At the r²SCAN level, L12 MnNi3 shows a ρ of 8.59 g/cc, an energy relative to the most stable decomposition products of -33 meV atom⁻¹, a cohesion energy of 4.50 eV atom⁻¹ and a Fermi-level density of states of 0.44 per eV per atom.
At the optB86b-vdW level, PtHg2 [P-3m1] shows a V/N of 19 Å³/atom. Experimentally, PtHg2 (P4/mmm) has a volume of 21.33 Å³/atom (diffraction).
According to r2SCAN+U, the (111) face of NaFe2Rh3O8 [P4_332] (remark: may be polar) has a surface energy σ of 1.6 J m⁻².
According to r2SCAN+U, TaVO4 [I4_1md] has a net magnetization of 0.0 μ_B/atom.
At the r2SCANh level, LaDyTi2O5S2 [I4mm] (remark: 4f levels left out) shows a computed E_g^dir of 1.75 eV and a computed band gap including spin-orbit coupling of 1.68 eV.
According to r2SCAN+rVV10, C12H11BNF3 [P1] has a bulk modulus of 10 GPa.
According to r²SCAN, Ba2LuAlO5 [P21/m] has a net magnetization of 0.0 μ_B/atom.
According to r2SCAN+rVV10, gamma-germanium telluride [Pnma] has a shear modulus G of 33 GPa and a Young's modulus of elasticity of 70 GPa. Measurements on GeTe (R3m) find a shear modulus of 20 GPa (resonant ultrasound spectroscopy at room temperature) and a Young's modulus of 50.9 GPa (resonant ultrasound spectroscopy at room temperature).
According to phonons alone in PBEsol, at 300 K, V4NiB4 [C2/m] has an electron mean free path at 300 K of 6.0 nm.
According to anisotropic Eliashberg theory in r2SCAN, Au5Sn [R32] has an anisotropic Migdal–Eliashberg critical temperature T_c calculated with r²SCAN of 0.9 K. As measured, it has a superconducting temperature of 1.1 K.
At the r²SCAN level, ZnSb2 [P4_12_12] (temperature: 600, carriers: electrons, doping: 19) shows an electron POP scattering rate at 600 K (undoped crystal) of 13.2 per ps, a conduction-band deformation potential of 1.6 eV and an electronic relative permittivity ε_el provided to AMSET of 12.9.
At the a learned potential, quasi-harmonic to first order, on a structure that the potential relaxed and DFT didn't level, Cu6Mn13Ga5Te24 [C222] shows an orientationally averaged coefficient of linear thermal expansion α at 300 K from a machine-learned interatomic potential of 6.0 ppm/K, a mean linear thermal expansion coefficient from 300 to 1000 K predicted by a machine-learning potential of 6.4 ppm/K, a mean Grüneisen constant at 300 K using a machine-learned force field of 0.63, a (∂P/∂T)_V at 300 K from a machine-learned interatomic potential of 0.86 MPa/K, an axial thermal expansivity along a at T = 300 K using a machine-learned force field of 9.3 ppm/K and a b-axis CTE at 300 K (ML potential) of 7.7 ppm/K.